Computed values

We ran DFT-LDA on cupric oxide (CuO) (P4₂/mmc) (ε_[100] = -2.4%, uniaxial) (remark: without LO-TO splitting) and found that its highest optical phonon frequency at Γ is 552 cm^-1. Measurements on unstrained CuO (monoclinic tenorite, C2/c) find a highest zone-centre phonon of 633.5 cm⁻¹ (powder, in situ Raman).
We ran r2SCAN meta-GGA on AlScCu₂O₂Te₂ (P4mm) (remark: without LO-TO splitting) and found that its highest optical phonon frequency at Γ is 569 cm^-1.